Within PET-OMAD-S (machine-learned potential), Zr4Se3S (I4mm) is found to have a formation energy of -1.4 eV/atom.
Within TASK, ZrHfCa2SbP3 (Pm) ((001) in-plane biaxial strain of +1%) is found to have a density of states within about 0.2 eV of the Fermi level of 0.085 states/eV per atom.
Bi2BeCs4 (R-3m) was studied in PBEsol, where its calculated smallest direct gap equals 0.909 eV.
Within r²SCAN+rVV10, PbSnGe2Te6 (P312) is found to have a lowest optical phonon at the zone centre (negative if imaginary) of 25.72 cm⁻¹.
Be2SrPAs (I4mm) was studied in PBEsol, where its hole mass (harmonic mean over directions) equals 0.171 m_e, its shear modulus (Hill average) equals 36.77 GPa, its Young's modulus (Hill average) equals 93.99 GPa, its elastic constant C11 equals 172.8 GPa and its elastic constant C12 equals 11.79 GPa.
Within HSE06, BaSr3Co2Pd2N2 (Fmmm) (+1% biaxial strain in the (010) plane) is found to have a density of states within about 0.2 eV of the Fermi level of 0.311 states/eV per atom, an energy relative to the unstrained cell of 2.504 meV/atom and a mean in-plane stress, positive in tension of 1.901 GPa.
Within r2SCAN, GaAl2As2Sb (I-4m2) (+2.25% uniaxial strain along [100]) is found to have a volume of 25 Å³/atom.
Within PBEsol, CdMnSe2 (R-3m) is found to have a density of 6.543 g/cm³, a mean distance to the nearest neighbour of 2.640 Å, a lattice constant a of 3.307 Å, a lattice constant c of 26.14 Å and a mean distance from the Cd site to its 12 nearest neighbours of 3.379 Å.
ZrHgSe2 (R-3m) was studied in r2SCAN, where its lattice constant a equals 3.782 Å, its lattice constant c equals 27.56 Å, its density equals 6.562 g/cm³ and its mean distance to the nearest neighbour equals 2.952 Å.
Sr3GaO (Pm-3m) was studied in r2SCAN, where its density of states within about 0.2 eV of the Fermi level equals 0.908 states/eV per atom.
Within r2SCAN, BaMgZrSe4 (P4/nbm) (remark: doubtful) is found to have a hole mass (harmonic mean over directions) of 0.949 m_e.
Within r2SCAN, HfZr4TiN6 (P4mm) is found to have a lattice constant a of 3.202 Å, a lattice constant c of 13.61 Å, a density of 8.037 g/cm³ and a mean distance to the nearest neighbour of 2.216 Å.
Within r²SCAN+D3(BJ), silicon dioxide (Ima2) is found to have a calculated smallest direct gap of 6.732 eV. Experiment gives SiO2 (P42/mnm) an optical gap of 8.75 eV (single crystal, 290 K, optical absorption threshold).
Ga3Nb (I4/mmm) (uniaxial strain ε = +1.6% along [001]) was studied in PBEsol+DMFT, where its largest lasting moment of a d shell in the paramagnet equals 0.096 μB, its largest instantaneous moment of a d shell equals 1.715 μB and its mass enhancement of the quasiparticles equals 1.088.
Within HSE06, Rb2NaP (P63/mmc) is found to have a volume of 34 Å³/atom.
ZnAu2SiSe2S2 (C2) was studied in r2SCAN, where its electron effective mass equals 0.25 m_e.
Within TPSS, SrRh2P2 (I4/mmm) (on the lattice of BaRh2P2) is found to have a density of states within about 0.2 eV of the Fermi level of 0.564 states/eV per atom.
Ge5Si3 (Pm) (+2.4% biaxial strain in the (001) plane) was studied in WC (remark: doubtful: the gap is so narrow that the bands may be crossed or inverted), where its calculated band gap equals 0.0 eV.
AcAg2BS4 (I222) was studied in rSCAN (remark: doubtful: it includes the strain energy of another functional's geometry), where its formation energy equals -1.0 eV/atom.
Within PBEsol, ZnHg3SeTe3 (Pmm2) ((001) in-plane biaxial strain of +0.8%) is found to have a lowest optical phonon at the zone centre (negative if imaginary) of 20.62 cm⁻¹.
ScNbO4 (C2/m) was studied in GW (G₀W₀@PBEsol), where its calculated smallest direct gap equals 5.578 eV. Experimentally, ScNbO4 (monoclinic wolframite-type, P2/c) has a band gap of 4.8 eV (powder, UV-vis diffuse reflectance).
Within LAK, AlCuAgSc (F-43m) is found to have a volume of 17 Å³/atom.
Within PBEsol, AgCd2AlTe4 (I-42m) is found to have a lowest optical phonon at the zone centre (negative if imaginary) of 32.90 cm⁻¹.
Mn2Ge (P6_3/mmc) (applied [0001]–[11-20] shear of +3%) was studied in PBEsol, where its magnetic moment equals 1.3 μB/atom.